First-principles data

When ordered Sc0.5Ga0.5N (R-3m) is calculated with LDA, the calculated VBM–CBM gap is 1.32 eV.
When WMoSe3Te (P3m1) is calculated with HSE03, the calculated minimum direct band gap is 1.651 eV.
We ran r²SCAN on Ru3Ir5 (Amm2) (+1.2% biaxial strain in the (001) plane) (remark: doubtful: the k-mesh, or the interpolation on it, may be too coarse) and found that its electronic density of states near the Fermi level (within about 0.2 eV) is 0.976 states/eV per atom.
We ran PBE on CuIn2LiSe4 (I-4) (biaxially strained by -3.6% in the (001) plane, cell otherwise fixed) and found that its calculated VBM–CBM gap is 0.50 eV. Experimentally, unstrained CuIn2LiSe4 (alloy, I-42d) has a band gap of 1.5 eV.
When Sr2AlTaS6 (C2/m) is calculated with MACE-MPA-0 (machine-learned potential), the enthalpy of formation is -1.36 eV per atom.
When FeNiSe2 (P-4m2) is calculated with rev-vdW-DF2 (remark: not the ground state), the average volume per atom is 17.9 Å3/atom.
We ran mBJ on CrNaSe2 (R-3m) (biaxially strained by +3% in the (0001) plane, cell otherwise fixed) and found that its largest atomic spin magnetic moment is 2.878 μB. Experiment gives unstrained CrNaSe2 (R-3m) an ordered moment of 2.3 μB (for Cr, neutron diffraction).
When CrTi6C4Ge (P-6m2) is calculated with PET-OMat-S (machine-learned potential), the incompressibility is 192 GPa.
We ran r²SCAN on GeNi3PtSi3 (Pm) (under biaxial strain of +0.8% in the (001) plane) and found that its electronic density of states near the Fermi level (within about 0.2 eV) is 0.295 states/eV per atom.
We ran LDA on AlBe2Hf2Sb (P-6m2) and found that its average volume per atom is 15.6 Å3/atom.
When a 2D sheet of HfS4V is calculated with MS2, the electronic density of states near the Fermi level (within about 0.2 eV) is 0.244 states/eV per atom, the electron spin polarization in an energy window around E_F is 84.26 % and the largest atomic spin magnetic moment is 1.122 μB.
We ran r²SCAN on Ga10Pt2ScY (Pmmm) and found that its calculated VBM–CBM gap is 0.00 eV.
We ran MACE-MPA-0 (machine-learned potential) on AlAsBiSb (R3m) and found that its enthalpy of formation is 0.12 eV per atom.
When TaWC2 (P4/mmm) is calculated with PBEsol, the enthalpy of formation is -0.23 eV per atom.
When T′-phase lanthanum cuprate (+1.5% [100] uniaxial strain, lateral dimensions fixed) is calculated with PBEsol, the energy relative to the unstrained structure is 2.061 meV atom⁻¹ and the applied uniaxial stress (σ > 0 for tension) is 3.441 GPa.
When NbO6Pb2Sn (P4/mmm) is calculated with r²SCAN, the electronic density of states near the Fermi level (within about 0.2 eV) is 0.316 states/eV per atom.
When CoPdSi2 (P2_1) (under uniaxial strain of +3% in the [010] direction) is calculated with PBEsol, the electronic density of states near the Fermi level (within about 0.2 eV) is 0.420 states/eV per atom, the energy relative to the unstrained structure is 4.582 meV atom⁻¹ and the applied uniaxial stress (σ > 0 for tension) is 3.884 GPa.
We ran HSE06 on cubic BaTiO3 (Pm-3m) and found that its calculated VBM–CBM gap is 3.15 eV. When it is measured, the band gap is 3.41 eV (thermal gap from high-temperature equilibrium conductivity (above 600 C), conductivity minimum vs PO2).
When α-cristobalite-like carbon dioxide (under uniaxial strain of +1% in the [001] direction) is calculated with PBE, the lattice constant a is 4.069 Å, the cell length c is 5.712 Å, the density is 3.091 g/cm³, the average nearest-neighbor distance ⟨d_NN⟩ is 1.382 Å, the shortest C–neighbor distance in the first coordination shell is 1.382 Å and the first-shell C bond distance (max.) is 1.430 Å. In the lab, unstrained CO2 (solid, Pa-3) shows a density of 1582 kg/m³ (183 K).
When ordered HgSe0.4Te0.6 (R3m) is calculated with PET-OMat-S (machine-learned potential), the enthalpy of formation is -0.16 eV per atom.
We ran r²SCAN on cubic cadmium sulphide (F-43m) and found that its average volume per atom is 25.5 Å3/atom. In experiments on CdS (F-43m), the volume is 24.81 Å³/atom (diffraction).
We ran PBEsol on Br3Cs2I3Pb2 (Pmmm) (under 1 GPa pressure) and found that its calculated minimum direct band gap is 0.931 eV. In the lab, Br3Cs2I3Pb2 (alloy, Pnma) shows a band gap of 2.17 eV (film, 295 K, optical absorption).
When lanthanum monosilicide (Cmcm) (keeping the YbSi lattice) is calculated with optB88-vdW, the electronic density of states near the Fermi level (within about 0.2 eV) is 0.765 states/eV per atom and the average Fermi velocity is 3.553 10⁵ m/s.
When a sheet of InSbTe3 (+1.5% biaxial strain in its plane) is calculated with PET-MAD-S 1.6 (machine-learned potential), the energy relative to the unstrained structure is 3.532 meV atom⁻¹ and the mean in-plane stress (σ_xx + σ_yy)/2 (negative in compression) is 1.159 N/m.
We ran PBEsol on CaIn2Al2 (Imm2) and found that its density is 4.494 g/cm³, its average nearest-neighbor distance ⟨d_NN⟩ is 2.817 Å, its lattice constant a is 4.507 Å, its lattice parameter b is 4.583 Å, its cell length c is 11.58 Å and its average Ca-site bond length (16 nearest neighbors) is 3.575 Å.
When ordered AlP0.5As0.5 (P-4m2) (strained +5.4% in shear between [100] and [001]) is calculated with PBE (remark: doubtful), the total (electronic + ionic) dielectric constant is 11.1.
We ran PET-MAD-S 1.6 (machine-learned potential) on Mo5Ti3 (C2/m) and found that its enthalpy of formation is -0.12 eV per atom.
We ran PET-OMat-S (machine-learned potential) on Co3Si8V (Cmmm) (remark: doubtful: it relaxed to a cell whose proportions differ from the given one's by over 8%) and found that its Hill shear modulus is 57.97 GPa and its E_Hill is 154.1 GPa.
We ran LDA on SeTe2Zn3 (I-4m2) (remark: without LO-TO splitting) and found that its highest optical phonon frequency at Γ is 219 cm^-1.
When Ag2CoAl (P4/mmm) (at 6 GPa) is calculated with PET-OMAD-S (machine-learned potential) (remark: without LO-TO splitting), the highest optical phonon frequency at Γ is 302 cm^-1.
When C4Ta3V (P2_1/m) (under biaxial strain of -1% in the (001) plane) is calculated with PBEsol, the lattice constant a is 5.305 Å, the lattice parameter b is 3.067 Å, the cell length c is 10.31 Å, the density is 12.88 g/cm³, the average nearest-neighbor distance ⟨d_NN⟩ is 2.154 Å and the shortest C–neighbor distance in the first coordination shell is 2.095 Å.
When CdMgO6Sn2 (R3) (under biaxial strain of -2% in the (0001) plane) is calculated with PBE, the lattice strain perpendicular to the (0001) planes is 1.704 %.